hcp gold by TPSS → calculated band gap 0.00 eV; vs measured: Au (Fm-3m): band gap 0 eV (a metal, no gap)
NiCu2Sn [Amm2], on the lattice of AgCu2Sn by HSE06 hybrid DFT → calculated band gap 0.00 eV
Mg5OTe4 [I-4m2] by r²SCAN+D3(BJ) → static permittivity 9.2
trimanganese silicide [P6_3/mmc] by r2SCAN meta-GGA (remark: not the ground state; doubtful) → lowest optical phonon at the zone centre (negative if imaginary) 120.8 cm⁻¹
Y2ScAlN4 [Pmmm] by r2SCAN meta-GGA → volume 12.6 Å³/atom
La3AgAl3Ge2 [P-62m] by r2SCAN meta-GGA → resistivity from phonons at 300 K (in the basal plane) 146.3 μΩ cm, resistivity from phonons at 300 K (along c) 222.2 μΩ cm, electron-phonon coupling constant λ 1.061, electrons' mean free path at 300 K 2.090 nm
NaKCd2As2 [P4mm] by HSE06 hybrid DFT → calculated band gap 0.59 eV
ordered PbS0.25Se0.75 [R-3m] by PET-OMat-S (machine-learned potential) → volume 29.3 Å³/atom
Rb2VMnF6 [Fm-3m] by TPSSh → volume 15.1 Å³/atom
MgB2GeO6 [R-3] by r2SCAN meta-GGA → hole mass (harmonic mean over directions) 1.446 m_e
PdPtTe2O6 [P-1] by HSE06 hybrid DFT (remark: doubtful: it includes the strain energy of another functional's geometry) → energy of mixing from PdTeO3 and PtTeO3 in the P21/m structure -0.966 meV/atom
β-gallium oxide, -2.4% [100] uniaxial strain by DFT (PBEsol) → calculated smallest direct gap 2.316 eV; vs measured: unstrained Ga2O3 (β, monoclinic, C2/m): smallest direct gap 4.76 eV
YScCu2Ga2 [P-3m1] by PET-OMAD-S (machine-learned potential) → shear modulus (Hill average) 49.06 GPa, Young's modulus (Hill average) 123.9 GPa, elastic constant C11 184.0 GPa, elastic constant C12 61.35 GPa, elastic constant C13 48.89 GPa, elastic constant C33 117.3 GPa
Sr2IrAgC [P4/mmm] by HSE06 hybrid DFT → density of states within about 0.2 eV of the Fermi level 0.280 states/eV per atom
Sn3SeS5 [P3m1], -0.75% (0001) biaxial strain by rVV10 (remark: without LO-TO splitting) → top optical phonon 329 cm-1
CaAuAs [P6_3mc] by DFT (PBEsol) (remark: without LO-TO splitting) → top optical phonon 224 cm-1
Sc3Ni2Zn [P4/mmm] by DFT (PBEsol) → volume 16.1 Å³/atom
ScInAl2N4 [P-4m2], under biaxial strain of +2.4% in the (001) plane, other dimensions fixed by mTASK → calculated band gap 2.96 eV
Ge2Si [Fm-3m] by MACE-MPA-0 (machine-learned potential) → lowest optical phonon at the zone centre (negative if imaginary) 109.9 cm⁻¹
Y2ScInN4 [P4/mmm] by HSE06 hybrid DFT → volume 13.3 Å³/atom
In2Ga3P3O3 [Pmm2] by DFT (PBEsol) → hole mass (harmonic mean over directions) 0.232 m_e
sodium hydrogen selenide [R3m] by optPBE-vdW → energy of formation -0.61 eV/atom; vs measured: NaHSe (phase not stated): formation enthalpy -27.8 kcal/mol (298 K)
SrCa2LaRh [P4/mmm] by HISS → volume 37.8 Å³/atom
ordered Si0.5Ge0.5Cl2 [Pmn2_1], under biaxial strain of +3% in the (100) plane, other dimensions fixed by rVV10 → energy relative to the unstrained cell 3.199 meV/atom, mean in-plane stress, positive in tension 0.539 GPa
Zr2MnB4 [Immm] by PBEsol+DMFT → largest lasting moment of a d shell in the paramagnet 1.968 μB, largest instantaneous moment of a d shell 2.705 μB, mass enhancement of the quasiparticles 3.491
Al2BP3 [P3m1], -1.5% (0001) biaxial strain by DFT-LDA → calculated band gap 0.73 eV
LuGaAl2Se6 [R3m] by HISS → calculated band gap 1.79 eV
MgCdPbZnSe4 [I-4], -1% [110] uniaxial strain by vdW-DF2 → volume 31.7 Å³/atom
BiScSb2S6 [R3m] by SevenNet-l3i5+D3(BJ) (machine-learned potential) → volume 23.0 Å³/atom
Ga5Al3Sb4As4 [Amm2] by M06-SX (remark: doubtful: it includes the strain energy of another functional's geometry) → energy of mixing from Ga5Al3Sb8 and Ga5Al3As8 in the Amm2 structure 38.73 meV/atom
ordered Cd0.25Zn0.75S [P3m1] by DFT (PBEsol) → calculated band gap 1.51 eV; vs measured: Cd0.25Zn0.75S (alloy, P63mc): band gap 3.2 eV (film, optical absorption)
In2GaAuO6 [P-1] by DFT (PBEsol) → volume 11.6 Å³/atom